DFT results

When the Ca-Mg-Ag-Au compound CaMgAg2Au3 [C2] is calculated with DFT (LDA) (remark: doubtful), the N(E) within ~0.2 eV of EF is 0.348 states/eV per atom.
When Ag5SbS4 [C2/m] (+2% uniaxial strain along [100]) is calculated with DFT-r2SCAN, the a is 16.37 Å, the unit-cell edge length b is 3.888 Å, the cell length c is 6.540 Å, the crystal density is 6.491 g/cm3, the mean nearest-neighbour (NN) spacing is 2.586 Å and the smallest first-neighbour distance of sulfur is 2.514 Å. Experiment gives unstrained Ag5SbS4 (stephanite, Cmc21) a density of 6.3 g/cm³ (single crystal, X-ray density, X-ray diffraction).
When the Hf-V-Mn compound HfV6Mn2 [C2/m] is calculated with PET-OMat-S (machine-learned potential), the G_Hill is 54.14 GPa, the isotropic Young's modulus in the Voigt–Reuss–Hill (VRH) scheme is 147.7 GPa, the νH is 0.364, the polycrystalline longitudinal sound velocity is 5.610 km/s, the transverse wave speed cT in a polycrystalline solid is 2.595 km/s and the θD from elastic constants is 364.3 K.
When the Ta-W-Cu compound TaW6Cu [P4/mmm] is calculated with EAM (force field), the incompressibility is 248 GPa.
When ScInS2 [P63/mmc] is calculated with r²SCAN+rVV10+SOC, the orientationally averaged effective hole mass (harmonic average) is 0.286 mₑ.
We ran PET-OMat-S (machine-learned potential) on Rb2CaSe2O8 [R-3m] (-1.5% biaxial strain in the (0001) plane) and found that its atomic volume is 16.2 Å³ per atom.
We ran MEAM (force field) on the Ti-Pd compound TiPd3 [Pmmn] (under biaxial strain of +1.5% in the (001) plane) and found that its atomic volume is 15.1 Å³ per atom. In experiments on unstrained TiPd3 (Pm-3m), the volume is 13.94 Å³/atom (diffraction).
We ran PET-OMat-S (machine-learned potential) on the Cr-W compound Cr5W4 [P-3m1] and found that its lowest ω_opt(Γ) (< 0 if imaginary) is 115.6 cm-1.
We ran DFT-PBEsol on the U-Ru-Ga compound URuGa5 [P4/mmm] (uniaxial [001] strain of +2.4%, laterally clamped) and found that its mean nearest-neighbour (NN) spacing is 2.661 Å, its smallest first-neighbour distance of uranium is 2.975 Å and its maximum distance from U to its first-shell neighbors is 3.416 Å.
We ran rev-vdW-DF2 on TiZrTaSe6 (titanium zirconium tantalum selenide) [P3m1] and found that its N(E) within ~0.2 eV of EF is 0.395 states/eV per atom.
When CsSe3 (cesium selenide) [P-1] (uniaxial [001] strain of +2.4%, laterally clamped) is calculated with DFT-r2SCAN (remark: doubtful), the orientationally averaged effective hole mass (harmonic average) is 2.666 mₑ.
We ran r²SCAN+rVV10 on Sn5S7 (tin sulfide) [P-3m1] ((0001) in-plane biaxial strain of +1.6%, no out-of-plane cell relaxation) and found that its mean nearest-neighbour (NN) spacing is 2.676 Å, its smallest first-neighbour distance of tin is 2.624 Å and its maximum distance from Sn to its first-shell neighbors is 2.971 Å.
When Sr5N2Se2 [C2/m] (under biaxial strain of +3% in the (001) plane) is calculated with DFT-HSE06, the calculated direct gap Eg,dir is 1.668 eV, the orientationally averaged effective hole mass (harmonic average) is 1.622 mₑ, the strain energy Es is 14.69 meV atom⁻¹ and the ⟨σ∥⟩ (tension positive) is 2.910 GPa.
When K6H4ClF [C2/m] is calculated with DFT-r2SCAN, the atomic volume is 23.5 Å³ per atom.
We ran DFT-r2SCAN on TlTeS [P21/c] and found that its crystal density is 6.798 g/cm3, its mean nearest-neighbour (NN) spacing is 2.668 Å, its a is 7.259 Å, its unit-cell edge length b is 5.846 Å, its cell length c is 8.385 Å and its conventional unit cell angle β is 91.12 deg.
When the Sr-Mg-Ag-Bi compound Sr3Mg2Ag2Bi4 [P-3m1] ((0001) in-plane biaxial strain of +2.4%, no out-of-plane cell relaxation) is calculated with DFT-r2SCAN, the mean nearest-neighbour (NN) spacing is 3.092 Å, the smallest first-neighbour distance of bismuth is 2.879 Å and the maximum distance from Bi to its first-shell neighbors is 3.026 Å.
When HfMnCoRh [F-43m] (-0.5% uniaxial strain along [001]) is calculated with rMS-RPBEl, the N(E) within ~0.2 eV of EF is 0.382 states/eV per atom, the ⟨vF⟩ is 4.161 10⁵ m/s, the spin polarisation of the electronic states near the Fermi level is 61.24 % and the highest spin magnetic moment among all atomic sites is 3.813 Bohr magnetons.
We ran DFT-r2SCAN on Li3AgAl4O8 [R-3m] and found that its orientationally averaged effective hole mass (harmonic average) is 1.551 mₑ.
We ran DFT-PBEsol on the Cr-Pd-Pt compound Cr2Pd3Pt3 [Fmmm] (FM) and found that its a is 7.685 Å, its unit-cell edge length b is 7.691 Å, its cell length c is 7.695 Å, its crystal density is 14.73 g/cm3 and its mean nearest-neighbour (NN) spacing is 2.718 Å.
When TiSnPtS6 (titanium tin platinum sulfide) [R3] (under biaxial strain of +1% in the (0001) plane) is calculated with TASK, the orientationally averaged effective hole mass (harmonic average) is 1.164 mₑ.
When PbCd2Te3 [P3m1] is calculated with DFT-r2SCAN, the calculated direct gap Eg,dir is 1.317 eV.
When C16H6F4N2O2 [P21/c] (at 4 GPa) is calculated with r²SCAN+D3(BJ), the maximum distance from C to its first-shell neighbors is 1.477 Å and the volumetric strain is -13.49 %.
When ordered ZnS0.125Se0.25Te0.625 [Pmm2] is calculated with DFT-r2SCAN, the electron effective mass is 0.14 mₑ.
We ran DFT-PBEsol on Sr4Ga6O12S [I-43m] and found that its νH is 0.397, its polycrystalline longitudinal sound velocity is 5.212 km/s, its transverse wave speed cT in a polycrystalline solid is 2.153 km/s and its θD from elastic constants is 274.3 K.
When V2W2Mo3 [C2/m] is calculated with LAK, the calculated band gap is 0.00 eV.
When ordered Si0.5Ge0.25Sn0.25 [P2/m] (under biaxial strain of +1.5% in the (010) plane) is calculated with DFT-r2SCAN, the strain energy Es is 4.855 meV atom⁻¹ and the ⟨σ∥⟩ (tension positive) is 2.255 GPa.
We ran r²SCAN+rVV10 on the Au-Sn compound Au5Sn [R32] (under biaxial strain of -1.5% in the (0001) plane) and found that its calculated band gap is 0.00 eV. Experiment gives unstrained Au5Sn (R32) a band gap of 0 eV (a metal, no gap).
We ran DFT-HSE06 on the Co-Pt-Ni-Al compound Co2Pt2Ni3Al7 [P4/mmm] (in the Ir2Pt2Ni3Al7 lattice) and found that its N(E) within ~0.4 eV of EF is 0.297 states/eV per atom.
We ran DFT (LDA) on Ge2ZnO2Cl2 [C2/m] and found that its calculated direct gap Eg,dir is 2.414 eV.
When Nb5Mo3 [P4/mmm] is calculated with DFT (LDA) (remark: doubtful: it includes the strain energy of another functional's geometry), the E_f is -0.09 eV per atom.
We ran r²SCAN+D3(BJ) on tellurite (TeO2) (+0.8% uniaxial strain parallel to [001]) and found that its orientationally averaged effective hole mass (harmonic average) is 0.867 mₑ.
When NbCoCu4 [F-43m] is calculated with DFT-HSE06 (remark: doubtful: a missing or small moment may come from starting with too little spin, or none), the atomic volume is 12.4 Å³ per atom.